First-principles data

DFT (PBEsol) gives isoferroplatinum (FePt3) (+1.5% strain applied along the [110] axis) (remark: not the ground state) a calculated VBM–CBM gap of 0.00 eV. r2SCAN meta-GGA predicts that Cs2KRhCl6 (cesium potassium rhodium chloride) [Fm-3m, cubic] has a calculated VBM–CBM gap of 2.06 eV. HSE06 hybrid DFT predicts that C1 Ge1 Si4 Sn2 [Cmm2, orthorhombic] has a calculated VBM–CBM gap of 0.00 eV. HSE06 hybrid DFT predicts that Ge1 Si7 [P-43m, cubic] (-1.2% strain applied along the [111] axis) has a calculated VBM–CBM gap of 0.87 eV. DFT-LDA gives B6 In2 N5 P3 [P3m1, trigonal] a calculated VBM–CBM gap of 0.00 eV. DFT-LDA predicts that As1 Bi2 Mg4 O12 P1 [Amm2, orthorhombic] (at p = 3 GPa) has a calculated VBM–CBM gap of 3.53 eV. PBEsol0 gives As2 In3 P1 [I-4m2, tetragonal] a calculated VBM–CBM gap of 0.99 eV. In the lab, As2 In3 P1 (alloy, F-43m) shows a band gap of 0.7 eV (0 K, transmission edge and photoluminescence). DFT-LDA gives Bi4 P2 S3 [P-3m1, trigonal] (with the lattice vectors of Bi4As2S3) a calculated VBM–CBM gap of 0.56 eV. PBE0 gives lithium tetraselenophosphate [I-42m, tetragonal] a calculated VBM–CBM gap of 3.75 eV. HSE06 hybrid DFT predicts that the Co-Ni-In compound Co2NiIn3 [C2/m, monoclinic] has a calculated VBM–CBM gap of 0.00 eV. DFT-LDA predicts that Al1 As1 Ga1 N1 [P3m1, trigonal] (at p = 6 GPa) has a calculated VBM–CBM gap of 0.00 eV. SCAN predicts that the Al-Rh compound AlRh [I4_1/amd, tetragonal] has a calculated VBM–CBM gap of 0.00 eV.